TaVMoC₃ [P3m1] by GGA-PBE → formation energy -0.33 eV per atom
MoWSb2 [P-3m1] by r²SCAN (remark: doubtful: it includes the strain energy of another functional's geometry) → formation energy 0.43 eV per atom
spinel cobalt orthotitanate [Fd-3m] by LDA (remark: doubtful) → formation energy -1.88 eV per atom; vs experiment: formation enthalpy -1447 kJ/mol (298 K)
AlB3N4 [Pmm2] by rev-vdW-DF2 → formation energy -0.93 eV per atom
ZrCo4Al8 [I4/mmm] by GGA-PBEsol → formation energy -0.53 eV per atom
TaAlN₂ [P-3m1] by PW91 (remark: doubtful: it includes the strain energy of another functional's geometry) → formation energy -1.17 eV per atom
Hf₃VCN₃ [I4mm] by GGA-PBEsol (remark: doubtful) → formation energy -1.71 eV per atom
magnesium fluoride (MgF₂) [Imma], C2/m symmetry prior to optimization by PET-MAD-S 1.6+D3(BJ) (machine-learned potential) → formation energy -3.69 eV per atom; vs experiment: MgF2 (P42/mnm): formation enthalpy -1124.2 kJ/mol (298 K)
lithium tantalate (LiTaO₃) [Pnma] by r²SCAN (remark: doubtful: it includes the strain energy of another functional's geometry) → formation energy -2.86 eV per atom; vs experiment: LiTaO3 (rhombohedral, R3c): formation enthalpy -2.935 eV/atom (powder, 298 K, oxide melt solution calorimetry with thermochemical cycle)
AuGaSeTe [R3m] by PET-OMat-S (machine-learned potential) (remark: doubtful: it includes the strain energy of another functional's geometry) → formation energy -0.11 eV per atom
ordered In₀.₅Al₀.₅N [P3m1] by GGA-PBEsol → formation energy -0.66 eV per atom
digallium pentatelluride (Ga₂Te₅) [I4/m] by GGA-PBE → formation energy -0.24 eV per atom
Fe₃Ni₃O₈ [Imm2] by GGA-PBEsol (remark: doubtful) → formation energy -1.11 eV per atom
PdCo3GeSi3 [Pm] by SevenNet-l3i5 (machine-learned potential) (remark: doubtful: it relaxed to a cell whose proportions differ from the given one's by over 8%) → formation energy -0.46 eV per atom
fluorite-type platinum dialuminide by MS2 → formation energy -0.86 eV per atom; vs experiment: formation enthalpy -0.8706 eV/atom (quoted from the de Boer and Pretorius compilations)
TiNbSi₂ [Pmmm] by LDA → formation energy -0.52 eV per atom
WRu₃O₈ [P2/m] by optB86b-vdW (remark: doubtful: it includes the strain energy of another functional's geometry) → formation energy -1.46 eV per atom
Ir2PdNiSi4 [Pm] by GGA-PBEsol (remark: doubtful: it includes the strain energy of another functional's geometry) → formation energy -0.67 eV per atom
Ag₃MnI₆O₁₈ [P-1] by PBE+U → formation energy -0.86 eV per atom
GaAl₆PAs₆ [Cm] by AM05 → formation energy -0.42 eV per atom
ordered In₂S₁.₅Se₁.₅ [P2/m] by PBE+D3(BJ) → formation energy -0.57 eV per atom
CoNi₂Ge₆ [I4/mmm] by PW91 → formation energy -0.17 eV per atom
ordered ScIn₀.₅Ga₀.₅S₃ [R3] by vdW-DF-cx → formation energy -1.48 eV per atom
SbTaO₄ [Cmmm] by GGA-PBEsol → formation energy -2.13 eV per atom